crystal & space group & system & theory & remark & result & experiment \\
\hline
Na2Ba4Ca3MgB6N12 & C2/m & (100) surface & r²SCAN & - & surface energy 2.4 J/m^2 & - \\
K3Sr2Ca2Bi3F20 & Amm2, orthorhombic & - & r²SCAN & - & G 30 GPa; modulus of elasticity in tension 80 GPa & - \\
CsBaTa2O6F & P4/mmm & - & r²SCAN & - & calculated bandgap 3.1 eV & - \\
MoNi14Si & P4/mmm, tetragonal & (101) surface & r²SCAN & on the MoNi7 side of (101), with the saddle 0.23 eV below the gas & NH3 dissociation barrier starting from the gas-phase molecule at the r2SCAN level 0.00 eV & - \\
CsSrTaO4 & Pnma, orthorhombic & - & r²SCAN & - & bulk modulus 51 GPa & - \\
ZnAl2GeP4 & I-42m, tetragonal & - & HSE & - & calculated bandgap 2.0 eV & - \\
Cu12Sb3AsS16 & Amm2, orthorhombic & - & r2SCAN+rVV10 & - & degree of elongation of the equilibrium particle shape 1.04; Wulff shape flatness 1.04; Wulff area ratio A_{hkl}/A_total for the dominant form 22 %; Wulff-shape surface energy Σγ_hkl A_hkl/ΣA_hkl 0.50 J/m^2; 5 nm particle formation energy -0.225 eV per atom; Wadell sphericity of the Wulff polyhedron 0.93 & - \\
MgPt2Si & P63/mmc, hexagonal & (10-12) surface & r²SCAN & - & surface energy 1.4 J/m^2 & - \\
Li2Mg2W2O9 & P3c1, trigonal & pair: Li Mg & a learned potential & - & minimum MLIP antisite pair formation energy (cells relaxed with the MLIP, not with DFT) -0.25 eV; MLIP energy of the most stable alternative ordering relative to the crystal (smallest cells, or any cell if clearly below the crystal, relaxed with the MLIP but not DFT) -7 meV atom⁻¹ & - \\
L-antimony(III) oxyfluoride & Pnma, orthorhombic & - & rev-vdW-DF2 & - & cell volume per atom 18 A^3/atom & volume 16.62 Å³/atom (diffraction) \\
Y6BiTe7I7 & R32, rhombohedral & - & r2SCAN+D4 & - & cell volume per atom 41 A^3/atom & - \\
Cr3RuO6 & C2, monoclinic & - & r²SCAN & - & maximum on-site magnetic moment 2.35 μ_B; magnetization 0.00 T; min(E_non-FM) − E_FM -54 meV per magnetic atom & - \\
Pd5Hg2Ge & P4/mmm, tetragonal & - & GGA-PBEsol & - & ρ 13.28 g/cm³; signed distance to the hull of all other phases (positive above) 59 meV atom⁻¹; density of states at the Fermi energy 0.20 per eV per atom & - \\
Ag2HgSnSe3S & Cm, monoclinic & - & r2SCAN+rVV10 & - & G 11 GPa; modulus of elasticity in tension 31 GPa & - \\
Ag2CuSbSe4 & I-42m & (001) surface, sites: 1 & RPA, on RPBE's structures & relaxed again to a volume 10% larger than its try's & adsorption energy ΔE_ads of H at the random-phase approximation (RPA) level 0.13 eV & - \\
GdZn7TiV15O48 & P1 & (1-10) surface & r²SCAN & - & surface energy 0.7 J/m^2 & - \\